Calculated properties

1T-HfS₂ (+2% axial strain in the [112̄0] direction) was studied in DFT (LDA), where its mean atomic volume equals 21 Å³/atom.

Within DFT-PBEsol, HfCrN₂ [P6̄m2] (with the lattice vectors of HfTiN₂) is found to have a lowest ω_opt(Γ) (< 0 if imaginary) of -179.8 cm⁻¹.

In₄PAsSb₂ [I4̄] (+0.75% equibiaxial strain in (001)) was studied in PET-OMat-S (machine-learned potential), where its mean atomic volume equals 32 Å³/atom.

Experimentally, GaN (P63mc) has a band gap of 3.44 eV (2H, direct). Within DFT-PBEsol, wurtzite GaN [P63mc] is found to have a calculated smallest direct gap of 1.586 eV.

TiTaNb2Co4 [Amm2] (+1.6% uniaxial strain along [001]) was studied in DFT-PBEsol, where its calculated band gap equals 0.0 eV.

Within vdW-DF-C09, W2S3Se [P3m1] is found to have a mean atomic volume of 18 Å³/atom.

Within DFT-PBE, Li₂MnF₆ [P3̄1c] (+1.5% axial strain in the [0001] direction) is found to have an average lateral strain of -0.240 %.

A sheet of MoReS4 was studied in WC, where its mean density of states in a window of roughly ±0.2 eV centred on EF equals 0.546 states/eV per atom.

Experiment gives GaInO3 (P63/mmc) a volume of 11.42 Å³/atom (diffraction). GaInO₃ [P6₃/mmc] was studied in DFT-PBEsol, where its mean atomic volume equals 12 Å³/atom.

Within MACE-MPA-0 (machine-learned potential), In₅N₂P₃ [Imm2] (-1.5% axial strain in the [100] direction) is found to have a mean atomic volume of 22 Å³/atom.

CuO [P6₃/mmc] (pressurized to 2.5 GPa) was studied in DFT-PBEsol (remark: doubtful), where its mean density of states in a window of roughly ±0.4 eV centred on EF equals 0.902 states/eV per atom.

As measured, MgTe (wurtzite, P63mc) has a density of 3.85 g/cm³. MgTe [Fm-3m] (started as P3221) was studied in DFT-PBEsol, where its volumetric mass density equals 4.896 g/cm³, its average nearest-neighbor distance equals 2.953 Å, its lattice parameter a equals 5.907 Å and its minimum distance from Mg to any other atom equals 2.953 Å.

Within PET-OMAD-S (machine-learned potential), ScInAlN₃ [P3̄m1] is found to have an E_f of -1.0 eV/atom.

When unstrained AlN (P63mc) is measured, the volume is 10.43 Å³/atom (diffraction). Within DFT-PBEsol, wurtzite AlN [P63mc] (+1% uniaxial strain along [0001]) is found to have a mean atomic volume of 11 Å³/atom.

Within DFT (LDA), ScIn3O6 [R3] is found to have a CBM effective mass of 0.27 m₀.

Measurements on unstrained Sb (R-3m) find a density of 6.69 g/cm³ (300 K). Measurements on unstrained Sb (trigonal, R-3m) find a = 4.307, c = 11.273 Å. rhombohedral Sb [R-3m] (-2% biaxial strain in the (10-10) plane) was studied in DFT-PBE, where its unit cell dimension c equals 11.25 Å, its volumetric mass density equals 6.529 g/cm³, its average nearest-neighbor distance equals 2.935 Å, its shortest bond length from Sb to its first coordination sphere equals 2.935 Å, its longest Sb–neighbour distance in the first coordination sphere equals 2.981 Å and its out-of-plane strain normal to (101̄0) equals 1.524 %.